DFT results

| Formula | Space group | System | Method | Calculated band gap [eV] | experimental value |
|---|---|---|---|---|---|
| Th2S3-type Ti₂O₃ | - | (001) surface, thickness t = 8.1 Å | DFT-PBEsol | 0.0 | bulk Ti2O3 (corundum, R-3c): band gap = 0.2 eV (optical conductivity) |
| Mg₂CdZnO₄ | R3m, no. 160 | - | DFT-PBE | 1.4 | - |
| cubic AlP | - | (110) surface, thickness t = 5.8 Å | DFT-r2SCAN | 0.6 | bulk AlP (F-43m): band gap = 2.5 eV (300 K) |
| AlGaS₃ | R3c, no. 161 | - | DFT-HSE06 | 2.6 | - |
| CuPt-ordered GaAlAs₂ | - | - | revPBE+D3(BJ) | 0.9 | - |
| Zr₂O₂STe | P2₁, no. 4 | - | B3LYP | 2.8 | - |
| Cu₂WS₂Se₂ | Cmm2, no. 35 | freestanding sheet, 2-layer slab | DFT-HSE06 | 2.0 | - |
| GeSb₂Se₂Te₂ | R3m, no. 160 | freestanding sheet, layer count 1 | DFT-HSE06 | 0.7 | - |
| InTe | P6₃/mmc, no. 194 | freestanding sheet, 2-layer slab | GLLB-SC | 1.6 | InTe (P63/mmc): band gap = 2.1 eV (film, 1 layer, scanning tunnelling spectroscopy) |
| Sn₃SeTe₂ | P-3m1, no. 164 | (10-10) surface, thickness t = 7.6 Å | DFT-r2SCAN | 0.6 | - |
| AsSbSeTe₂ | R3m, no. 160 | freestanding sheet, 2-layer slab | HSE06@PBE | 0.7 | - |
| CaHF | F-43m, no. 216 | (110) surface, thickness t = 11.5 Å | DFT-HSE06 | 4.8 | - |
| Hf₂ZrSe₆ | R-3, no. 148 | freestanding sheet, 2-layer slab | PBE+D3(BJ) | 0.4 | - |
| BaCdSbF | P4/nmm | (100) surface, 9.3 Å film | rev-vdW-DF2 | 0.6 | - |
| PtSe₂ | - | freestanding sheet | DFT-HSE06 | 2.0 | - |
| HfO₂ | Pca2₁, no. 29 | - | r2SCAN+rVV10 | 4.9 | HfO2 (P21/c): band gap = 5.9 eV |
| Pb₂SSe | R-3m, no. 166 | (11-20) surface, thickness t = 4.2 Å | DFT-HSE06 | 2.3 | bulk PbS0.5Se0.5 (alloy, Fm-3m): band gap = 0.33 eV (300 K) |
| TiPt₂S₂Se₄ | - | freestanding sheet | DFT-PBE | 0.6 | - |
| InAlN₂ | P3m1, no. 156 | (11-20) surface, thickness t = 9.9 Å | PBE+D3 | 1.1 | Al0.5In0.5N (alloy, wurtzite, P63mc): optical gap = 2.56 eV (film, sputtered on sapphire, degenerate n-type 10^20-10^21 cm-3, Burstein-Moss shifted) |
| Sn₃Ge₃N₈ | P-6, no. 174 | - | DFT-PBEsol | 0.7 | - |
| wurtzite ZnO | P63mc | (10-10) surface, 8.4 Å film | HSE06@PBE | 2.7 | bulk ZnO (P63mc): band gap = 3.35 eV (300 K) |
| 2H-SnS2 | P-3m1 | sheet, 4 layers | DFT (LDA) | 1.2 | SnS2 (P-3m1): band gap = 2.27 eV (monolayer) |
| BiTeCl | P6₃mc, no. 186 | - | DFT-HSE06 | 1.7 | band gap = 0.7 eV (polar hexagonal layered, optical spectroscopy) |
| BaPSe₃ | P2₁/c, no. 14 | (010) surface, thickness t = 12.2 Å | DFT-PBE | 0.0 | - |